According to DFT (LDA), AgCu2Ni (F-43m, no. 216) has a density of states within about 0.2 eV of the Fermi level of 0.425 states/eV per atom and a mean Fermi velocity of 6.240 10⁵ m/s.
At the DFT (PBE) level, YGaAl4N6 (Cm, no. 8) (remark: doubtful) shows a hole mass (harmonic mean over directions) of 3.304 m_e.
According to PET-OMAD-S (machine-learned potential), K3TaO8 (I-42m, no. 121) ((001)-plane biaxial strain: +1.5%) has a volume of 15.3 Å³ per atom.
According to revTPSS, PdNi (R-3m) (+1.5% biaxial strain in the (0001) plane, other dimensions held) has a density of states within about 0.2 eV of the Fermi level of 1.287 states/eV per atom, a mean Fermi velocity of 3.110 10⁵ m/s, a spin polarisation near the Fermi level of -73.66 % and a largest spin moment on one atom of 0.824 μB.
At the DFT (PBEsol) level, Ag2SiTe3 (Cc, no. 9) shows a formation energy of -0.02 eV per atom.
At the SevenNet-0+D3(BJ) (machine-learned potential) level, inverse spinel MgGa2O4 (Imma, no. 74) shows a volume of 10.3 Å³ per atom.
At the DFT (LDA) level, Al3P2As (P3m1) shows a hole mass (harmonic mean over directions) of 0.309 m_e, a shear modulus (Hill average) of 47.03 GPa, a Young's modulus (Hill average) of 118.8 GPa, an elastic constant C11 of 155.4 GPa and an elastic constant C12 of 52.58 GPa.
According to DFT (PBEsol), GeSi3 (C2/m) (remark: without LO-TO splitting) has a highest zone-center phonon frequency of 499 cm⁻¹. Measurements on Si0.75Ge0.25 (diamond-type random alloy, Fd-3m) find a highest zone-centre phonon of 502 cm⁻¹ (film, 300 K, Raman scattering).
At the DFT (PBEsol) level, YScInN3 (P3m1, no. 156) (uniaxial [0001] strain of -2%) (remark: without LO-TO splitting) shows a highest zone-center phonon frequency of 591 cm⁻¹.
According to PET-OMat-S (machine-learned potential), Ta2NbC3 (P-3m1, no. 164) has a shear modulus (Hill average) of 174.0 GPa, a Young's modulus (Hill average) of 438.5 GPa, an elastic constant C11 of 524.6 GPa, an elastic constant C12 of 176.5 GPa, an elastic constant C13 of 213.3 GPa and an elastic constant C33 of 486.8 GPa.
According to PET-OMat-S (machine-learned potential), a sheet of HfTe2 (remark: without LO-TO splitting) has a highest zone-center phonon frequency of 170 cm⁻¹.
At the WC level, In4AlPSb4 (P4mm, no. 99) (at a pressure of 8 GPa) (remark: doubtful) shows a density of states within about 0.2 eV of the Fermi level of 0.475 states/eV per atom.
According to DFT (PBE), HfTaTi2Si4 (Pmmm, no. 47) has a lattice constant a of 3.674 Å, a lattice constant b of 4.517 Å, a lattice constant c of 7.585 Å, a density of 7.487 g/cm³ and a mean distance to the nearest neighbour of 2.627 Å.
According to PET-MAD-S 1.6 (machine-learned potential), MoRuN2 (Pnnm, no. 58) has a volume of 9.9 Å³ per atom.
At the PET-OMAD-S (machine-learned potential) level, GaInSb2 (P3m1, no. 156) shows a lowest optical phonon at the zone centre (negative if imaginary) of 28.76 cm⁻¹.
At the SCAN level, In2Cu (I4/mcm) (at 20 GPa) shows a density of states within about 0.2 eV of the Fermi level of 0.291 states/eV per atom.
According to DFT (PBE), MnS (Cmc21) (on the lattice of MnSe) has a net magnetic moment of 0.00 μB per atom.
At the PW91 level, CuTlO2 (R-3m) shows a calculated band gap of 0.00 eV.
At the SevenNet-l3i5 (machine-learned potential) level, MnPt2Ni9 (P-3m1, no. 164) shows a lowest optical phonon at the zone centre (negative if imaginary) of 76.52 cm⁻¹.
According to optB86b-vdW, HgSiSe3 (Cm) (at 1.5 GPa) has a density of states within about 0.2 eV of the Fermi level of 0.073 states/eV per atom.
According to LAK, YFe2 (P63/mmc, no. 194) ((0001)-plane biaxial strain: +2.25%) has a net magnetic moment of 1.18 μB per atom. When unstrained YFe2 (phase not stated) is measured, the saturation moment per atom is 1 μB (crystalline compound, not amorphous).
At the LDA (VWN) level, Co2NiPt (I4/mmm, no. 139) shows a net magnetic moment of 1.11 μB per atom.
At the DFT (PBEsol) level, Mg3ZnO4 (Pm-3m, no. 221) shows a volume of 9.5 Å³ per atom.
According to GFN1-xTB (tight binding), SnSi3Ge4 (P-43m, no. 215) (remark: without LO-TO splitting) has a highest zone-center phonon frequency of 335 cm⁻¹.